Cu2AgPSe4 [I-42m, no. 121], T = 300 K
functional: r²SCAN
lattice thermal conductivity along the a axis: 0.73 W m-1 K-1
phonon thermal conductivity along b: 0.73 W m-1 K-1
κ_L along c: 0.49 W m-1 K-1

α-niobium dioxide [I41/a, no. 88], T = 300 K
functional: r²SCAN
lattice thermal conductivity along the a axis: 5.5 W m-1 K-1
phonon thermal conductivity along b: 5.5 W m-1 K-1
κ_L along c: 7.8 W m-1 K-1
measured: NbO2 (I41/a): thermal conductivity = 3 W/(m K) (film, 68 nm, in the basal plane, 295 K, time-domain thermoreflectance), thermal conductivity = 2.9 W/(m K) (film, 52 nm, along c, 295 K, time-domain thermoreflectance)